First-principles data

## rock-salt TiN (Fm-3m)
PBE results
average DOS within approximately ±0.4 eV of the Fermi level: 0.404 states/eV per atom

## AsBInP (No. 160)
PBE results
unit-cell parameter a: 3.718 Å
unit-cell edge length c: 19.62 Å
mass density: 4.910 g/cm³
mean nearest-neighbour (NN) spacing: 2.223 Å
minimum first-shell distance around B: 2.066 Å
maximum distance from B to its first-shell neighbors: 2.221 Å

## TaPbSe2 (P-6m2), -1% uniaxial strain along [11-20]
PBEsol results
remark: without LO-TO splitting
highest-frequency Γ mode without LO–TO splitting: 282 cm-1

## CdMg2O5Zn2 (No. 160)
MACE-MPA-0 (machine-learned potential) results
formation enthalpy: -1.93 eV per atom

## Ta2NbN3 (P-6m2)
PBE results
formation enthalpy: -1.15 eV per atom

## MoS6W2, 2D sheet, +1.2% uniaxial strain along a shortest lattice vector
PBEsol results
unit-cell parameter a: 3.182 Å
cell parameter along the b axis: 16.30 Å
mean nearest-neighbour (NN) spacing: 2.393 Å
thickness d from the bottommost to the topmost atom: 3.123 Å
minimum first-shell distance around W: 2.387 Å
maximum distance from W to its first-shell neighbors: 2.406 Å

## B3Sb2As (Imm2), +1.5% biaxial strain in the (001) plane, other dimensions held
HSE06+D3(BJ) results
theoretical minimum vertical band gap: 1.926 eV

## F4GaRb (No. 119), on the lattice of CsGaF4
PET-MAD-S 1.6 (machine-learned potential) results
bulk modulus B0: 8 GPa

## Ge5SiSn2 (No. 156), +2.4% shear strain between [0001] and [11-20]
r2SCAN results
average DOS within approximately ±0.2 eV of the Fermi level: 0.075 states/eV per atom
strain energy: 1.616 meV/atom
tangential stress: 0.849 GPa

## Br2Cl3Rb5 (No. 71)
MACE-MPA-0 (machine-learned potential) results
average volume per atom: 39.2 Å³ per atom

## GaIn5P6 (No. 156)
GFN1-xTB (tight binding) results
average volume per atom: 25.8 Å³ per atom

## Ga2Li2SSe3 (No. 156)
PBE+D3(BJ) results
remark: doubtful
average DOS within approximately ±0.2 eV of the Fermi level: 0.116 states/eV per atom

## GeSeSn2Te2 (No. 156), +0.5% biaxial strain in the (0001) plane
PBEsol results
theoretical minimum vertical band gap: 0.216 eV

## CHf2N3Zr2 (No. 166), +3% biaxial strain in the (0001) plane
PET-OMat-S (machine-learned potential) results
average volume per atom: 12.6 Å³ per atom

## Hf3W3Al2C4 (P3m1)
optB86b-vdW results
formation enthalpy: -0.52 eV per atom

## BeO (No. 136)
r2SCAN results
reciprocal of the direction-averaged inverse hole effective mass: 1.238 m_e

## thiospinel Co2NiS4, -3.6% biaxial strain in the (110) plane
PET-OMat-S (machine-learned potential) results
average volume per atom: 13.9 Å³ per atom

## InAl3N4 (P3m1), -0.5% biaxial strain in the (0001) plane
HSE06@PBE results
theoretical bandgap energy: 2.55 eV

## HfO6Pb2Ti (No. 123), started as Pmmm
r2SCAN results
theoretical bandgap energy: 2.02 eV

## CaCuF6Ni (No. 163)
PBE+U results
max. atomic spin moment ms: 1.840 Bohr magnetons

## Al3CoCuNi (No. 6)
MACE-MPA-0 (machine-learned potential) results
lowest zone-centre optic mode frequency (negative when imaginary): 77.40 cm-1

## N6Ta5 (No. 193), +0.8% uniaxial strain along [11-20]
PBE results
average volume per atom: 11.2 Å³ per atom
measured: unstrained N6Ta5 (P63/mcm): volume 10.92 Å³/atom (diffraction)

## Cu2HP (No. 187), at 6 GPa
r2SCAN results
unit-cell parameter a: 3.769 Å
unit-cell edge length c: 4.222 Å
mass density: 5.085 g/cm³
mean nearest-neighbour (NN) spacing: 2.111 Å
average nearest-neighbor distance at the 5-coordinate Cu site: 2.150 Å

## vacancy-ordered double perovskite Cl6Rb2Sn (No. 225)
HSE06 results
theoretical bandgap energy: 3.85 eV
measured: optical gap 4.42 eV (powder, diffuse reflectance)